Calculated properties

1. HfPd2Cu (I4/mmm): r2SCAN total magnetic moment per atom 0.00 μ_B/atom
2. Fe6Co (R-3m), (02-21) surface: r2SCAN γ_surf 2.72 J m-2
3. LaTh2Si6 (P6/mmm, no. 191): r2SCAN mean atomic volume 20.8 Å³/atom
4. Y2MnAl3 (R-3m): r2SCAN heat of formation -0.51 eV atom⁻¹
5. Nb4AlC3 (P63/mmc): PBEsol+DMFT at 600 K with a fixed double counting magnetic-ion contribution to the states at the poorer edge of the DMFT gap (0 if there is no gap or a wide band sets it) 0.00 %
6. Cu4GaSn (Cmcm): r2SCAN density 8.61 g/cm3, formation energy ΔE_cp relative to the most competing phases 27 meV per atom, cohesive energy of the solid 3.66 eV atom⁻¹, total density of states (TDOS) at E_F 0.29 per eV per atom
7. SrCl2F8 (I422, no. 97): r2SCAN+rVV10 heat of formation -1.67 eV atom⁻¹
8. Na3BiO3 (I-43m, no. 217): r2SCAN total magnetic moment per atom 0.00 μ_B/atom
9. Sr3(AsO4)2 (tristrontium diarsenate) (R-3m, no. 166): HSE06 theoretical VBM–CBM gap 6.23 eV
10. antifluorite sodium monosulfide: r2SCAN+rVV10 total magnetic moment per atom 0.00 μ_B/atom
11. LiMn4N4 (I4/m, no. 87): r2SCAN+DMFT at 600 K, paramagnetic largest DMFT instantaneous local moment m_inst along the spin quantisation axis 2.59 Bohr magnetons, paramagnetic DMFT band gap 0.0 eV
12. Y5AlSe4 (I4/m): r2SCAN density 5.28 g/cm3, formation energy ΔE_cp relative to the most competing phases 3 meV per atom, cohesive energy of the solid 5.15 eV atom⁻¹, total density of states (TDOS) at E_F 0.31 per eV per atom
13. VSbO5 (C2/c, no. 15): HSE06 theoretical minimum direct band gap 3.63 eV, density 4.15 g/cm3, formation energy ΔE_cp relative to the most competing phases -24 meV per atom
14. (110) MoSi2-type OsAl2 surface: r2SCAN γ_surf 2.18 J m-2
15. (100) MnGa2 surface (P4/mmm, no. 123): r2SCAN work function φ 4.20 eV
16. BaNiIr2 (R3m, no. 160): r2SCAN (remark: the magnetic order is undecided) total magnetic moment per atom 0.00 μ_B/atom
17. hexagonal HfRuP: r2SCAN heat of formation -1.15 eV atom⁻¹
18. V5O9 (P1, no. 1): r2SCAN+U heat of formation -2.50 eV atom⁻¹; vs experiment: V5O9 (P-1): formation enthalpy = -3393 kJ/mol (powder, 298.15 K, combustion calorimetry)
19. MnCo8 (I4/mmm, no. 139): r2SCAN mean atomic volume 11.2 Å³/atom
20. AlHf3N2 (P6_3/mmc, no. 194): r2SCAN mean atomic volume 14.2 Å³/atom
21. Cu6CrO8 (Fm-3m): r2SCAN+U+rVV10 heat of formation -0.93 eV atom⁻¹
22. Fe5Al4 (I4/mmm, no. 139): r2SCAN mean atomic volume 12.9 Å³/atom
23. YFe4Ge2 (Pnnm, no. 58): r2SCAN largest atomic magnetic moment 2.71 Bohr magnetons, μ_0M 1.08 T, Fermi-level spin polarization magnitude 13 %, magnetic energy difference ΔE = E_other − E_FM (lowest-energy other order) 17 meV per magnetic atom; vs experiment: ordered moment = 0.63 μB (polycrystal, for Fe, 1.5 K, neutron powder diffraction)
24. G-phase Zr6Co7Al16: PBEsol mean atomic volume 14.7 Å³/atom